DFT results

Crystal	Symmetry	lab value	Theory	Remark	Average volume per atom [Å^3/atom]
ordered Mg0.5Hg0.5S	Cm, #8	-	HSE06	-	24.2
Sr2CaLaTe4	P2/m, #10	-	PET-OMAD-S (machine-learned potential)	-	33.8
AgCuAl4	P3m1, #156	-	PBEsol	-	15.4
CaNi2In2	P-1, #2	-	HISS	doubtful: it relaxed to a cell whose proportions differ from the given one's by over 8%	20.0
SrAuAg2	R3m	-	PET-OMat-S (machine-learned potential)	-	25.2
AgZnIn	P3m1	-	PBEsol	-	18.5
LaCuS2	P3m1	LaCuS2 (P21/c): volume = 20.70 Å³/atom (diffraction)	PBEsol	-	21.8
HfZrCl4	Pm	-	rVV10	-	21.8
La4PtNi2Pd	Pmm2	-	PET-OMat-S (machine-learned potential)	-	24.4
K2PtI4	P4/mmm, #123	-	PBEsol	-	41.0
Rb6Te5Se	P31m, #157	-	SevenNet-0+D3(BJ) (machine-learned potential)	doubtful: it relaxed to a cell whose proportions differ from the given one's by over 8%	42.7
InBiTe	Pnma, #62	-	SevenNet-0 (machine-learned potential)	-	37.8
Nb2TiVS6O2	C2/m, #12	-	PBEsol	-	16.7
Mn2Fe3	C2/m, #12	-	PBEsol	-	10.2
Hf2Ta6SiGe3	C2, #5	-	r2SCAN	-	17.1
TiNb	Pm-3m, #221	-	PBEsol	-	16.8
CaMgSe2	Amm2, #38	-	r2SCAN	-	28.2
Ba4SnGeBi4	Cm, #8	-	GAM	-	42.4
Sr3LiPd3	Cmcm, #63	-	PBEsol	-	24.4
PdInF6	C2/m, #12	-	r²SCAN+D3(BJ)	-	13.6
MgIrZn2	I4/mmm, #139	-	r2SCAN	-	14.3
MgYSn2	I4/mmm	-	r2SCAN	-	24.5
Ac4Cu3AgO4SeS3	Cm, #8	-	PBEsol	-	18.2
Cu2W2O7	P-1	-	PBEsol	-	12.1